Computed values

| Formula | Symmetry | System | Theory | Theoretical VBM–CBM gap [eV] | measured |
|---|---|---|---|---|---|
| zinc-blende ZnTe | - | - | DD-PBE0 | 1.83 | band gap 2.39 eV (2 K) |
| hexagonal close-packed Al | - | +3.6% shear deformation between [0001] and [11-20] | HSEsol | 0.00 | unstrained Al (phase not stated): band gap 0 eV (a metal, no gap) |
| Fe6MnGe | #123 | - | PBEsol | 0.00 | - |
| ordered In0.25Al0.75P0.25As0.75 | #25 | - | evGW0@r2SCAN | 2.00 | - |
| B8P6SbAs | Amm2 | -3.6% uniaxial strain along [001], other dimensions held | HSE06 | 1.30 | - |
| SrZrO3 | #62 | +2.4% uniaxial strain parallel to [100] | GLLB-SC | 6.87 | - |
| Sn2Te3 | R-3m | - | TM | 0.00 | - |
| C4F6 | #166 | at p = 6 GPa | r2SCANh | 7.04 | - |
| Ga4Al2As3Sb3 | #156 | ε_biax = +3% in the (0001) plane, all other strains zero | HSE06 | 0.15 | - |
| BaCu4P2 | #166 | - | BEEF-vdW | 0.00 | - |
| Fe6Ga2Al | C2/m | - | HSEsol | 0.00 | - |
| Pb2AlNbO6 | #225 | uniaxial [110] strain of +2.4%, laterally clamped | HSE06 | 3.58 | - |